Calculated properties

compound & symmetry & functional & volume [Å³ per atom] & lab value \\
\hline
rock-salt ZrN & - & vdW-DF3-opt2 & 12.0 & volume 11.99 Å³/atom (diffraction) \\
Nb$_2$ZrN & P4/nmm & HSE06 hybrid DFT & 15.2 & - \\